DFT results

DFT-r2SCAN run on Hf3NbC2N2 [R-3m] (remark: doubtful: the k-mesh, or the interpolation on it, may be too coarse) finished: electronic density of states near the Fermi level (within about 0.2 eV) = 0.275 states/eV per atom
DFT-r2SCAN run on Pd5Al [Pmmn] finished: electronic density of states near the Fermi level (within about 0.4 eV) = 0.809 states/eV per atom, Hill-averaged shear modulus G_H = 41.45 GPa, VRH Young's modulus = 115.6 GPa, Poisson's ratio (Hill) = 0.395, longitudinal wave velocity of the polycrystalline aggregate = 4.751 km s⁻¹, S-wave velocity of the polycrystalline material = 1.980 km s⁻¹
rVV10 run on C5H4Br2OS2 [C2/c] finished: atomic volume = 14.7 Å3/atom [measured: volume = 15.00 Å³/atom (100 K, diffraction)]
HISS run on orthorhombic FePt₆Pd [#25] finished: electronic density of states near the Fermi level (within about 0.2 eV) = 0.455 states/eV per atom, spin polarization near the Fermi level = -51.40 %, largest single-site spin moment (m_max) = 3.530 μB
DFT-HSE06 run on tetragonal BaCrO₄ [#88] finished: CBM effective mass = 3.34 mₑ
PET-OMAD-S (machine-learned potential) run on trigonal Hf₃TiC₂S₂ [#164], +2.4% biaxial strain parallel to (0001) finished: atomic volume = 14.4 Å3/atom
DFT (LDA) run on hexagonal-diamond Ge, +1.5% biaxial strain parallel to (11-20) finished: strain energy per atom = 4.788 meV atom⁻¹, average in-plane stress (tensile positive) = 2.370 GPa
rVV10 run on triclinic C₇H₈O₂Te [#2] (remark: without LO-TO splitting) finished: highest phonon wavenumber at q = 0 (without LO–TO splitting) = 3145 1/cm
PET-OMat-S (machine-learned potential) run on Sc6ZnS2 [P-62m], P-62m order with 67% unlike pairs finished: atomic volume = 19.1 Å3/atom
DFT (LDA) run on triclinic C₁₈H₁₀O₄ [#2] finished: computed smallest direct gap = 1.480 eV
DFT-PBEsol run on tetragonal NbRhAuZn [#119] finished: electronic density of states near the Fermi level (within about 0.2 eV) = 0.867 states/eV per atom, avg. Fermi velocity v_F = 2.542 10⁵ m/s
DFT-r2SCAN run on hexagonal NiMoSb₂ [#194] finished: electronic density of states near the Fermi level (within about 0.2 eV) = 0.422 states/eV per atom, Hill-averaged shear modulus G_H = 68.36 GPa, VRH Young's modulus = 175.5 GPa, elastic modulus C11 = 188.8 GPa, elastic modulus C12 = 91.50 GPa, elastic modulus C13 = 110.5 GPa
DFT-PBEsol run on Hf2FeIr3 [Cmmm], -0.75% uniaxial strain along [001] finished: lattice parameter along the a axis = 4.038 Å, unit-cell parameter b = 12.34 Å, c-axis lattice parameter = 3.698 Å, crystallographic density D_x = 17.84 g cm⁻³, average nearest-neighbor distance = 2.693 Å, shortest Ir–neighbor distance in the first coordination shell = 2.657 Å
rev-vdW-DF2 run on monoclinic SiSe₂ [#14] finished: ΔE_f = -0.40 eV atom⁻¹ [measured: SiSe2 (phase not stated): formation enthalpy = -177.6 kJ/mol (single crystal, 298.15 K, fluorine combustion calorimetry)]
DFT-r2SCAN run on tetragonal PbHgSeTe [#99], lattice fixed to that of PbSnSeTe finished: electronic density of states near the Fermi level (within about 0.2 eV) = 0.550 states/eV per atom
DFT-PBEsol run on MnFeNi4Ga2 [P4/mmm], +2% uniaxial strain along [001] finished: atomic volume = 11.5 Å3/atom
PET-OMAD-S (machine-learned potential) run on rhombohedral HgZn₄S₂Te₃ [#160], +0.5% biaxial strain parallel to (0001) finished: atomic volume = 25.6 Å3/atom
DFT-r2SCAN run on rhombohedral V₄IrNi₃ [#166], at 4.5 GPa (remark: doubtful) finished: magnetization M = 0.30 μB per atom
GFN1-xTB (tight binding) run on rhombohedral In₄Al₃As₄P₃ [#160], at 6 GPa finished: atomic volume = 22.6 Å3/atom
MACE-MPA-0+D3(BJ) (machine-learned potential) run on PbZn7O8 [P3m1] finished: min. optical phonon freq. at Γ (imag. as negative) = 51.56 1/cm
DFT-PBEsol run on rhombohedral RbNiF₆ [#166] finished: magnetization M = 0.12 μB per atom
DFT (LDA) run on Li2NbVS4 [P-6m2] finished: ΔE_f = -1.45 eV atom⁻¹
OFR2 run on orthorhombic MgYAu₂ [#38] finished: atomic volume = 21.3 Å3/atom
AM05 run on wurtzite CdO [P63mc], -1% uniaxial strain along [11-20] finished: atomic volume = 16.4 Å3/atom [measured: unstrained CdO (Fm-3m): volume = 12.94 Å³/atom (diffraction)]